DFT results

formula	symmetry	case	theory	remark	result	lab value
strontium calcium titanium oxide SrCaTi₂O₆	No. 107	-	DFT (PBE)	without LO-TO splitting	ω_max(Γ) 820 cm⁻¹	-
orthorhombic SiS₂	-	+0.8% biaxial strain in the (001) plane	r²SCAN+D4	without LO-TO splitting	ω_max(Γ) 626 cm⁻¹	unstrained SiS2 (bulk chain structure of edge-sharing tetrahedra, Ibam): highest zone-centre phonon = 630 cm⁻¹ (Raman)
In2Ga2Al3As7	I-4m2	-	PET-OMAD-S (machine-learned potential)	-	volume per atom 24.3 Å^3/atom	-
rock-salt GeS	Fm-3m	-	revPBE	-	volume per atom 21.0 Å^3/atom	GeS (Pnma): volume = 20.48 Å³/atom (diffraction)
TiSn₂S₄Se₂	No. 164	-	PBE+D3(BJ)	doubtful: the gap is so narrow that the bands may be inverted	reciprocal of the direction-averaged inverse hole effective mass 0.403 m₀	-
intermetallic Ti₂NbMo₃	No. 65	-1.2% biaxial strain in the (001) plane	DFT (PBEsol)	-	longest center-to-vertex distance in the Ti coordination polyhedron 3.135 angstrom; relative change in the (001) interplanar spacing 1.345 %	-
MnSnTa2O8	C2/m	+2.4% biaxial strain in the (100) plane, other dimensions held	DFT (PBEsol)	-	maximum spin magnetic moment on a single atom 4.339 μB; strain energy per atom 7.335 meV per atom; average in-plane stress (tensile positive) 3.483 GPa	-
In₂TaNbP₄Br₄	-	2D sheet	HSE06@PBE	-	calculated energy band gap 0.77 eV	-
BiSbSe₂Te	No. 10	-	DFT-LDA	-	calculated minimum direct band gap 0.218 eV	BiSbSe2Te (alloy, R-3m): band gap = 0.16 eV (300 K, onset of infrared transmittance)
AlBN2	P-6m2	-	PBE+D3+SOC	-	calculated energy band gap 2.31 eV	-
gallium aluminum phosphide GaAlP₂	No. 156	-	DFT (PBE)	-	lowest zone-center optical phonon frequency (negative if imaginary) 90.56 cm⁻¹; mean clamped-ion dielectric constant 9.291	-
rock-salt CaTe	Fm-3m	-	r2SCAN meta-GGA	-	volume per atom 32.6 Å^3/atom	volume = 31.93 Å³/atom (diffraction)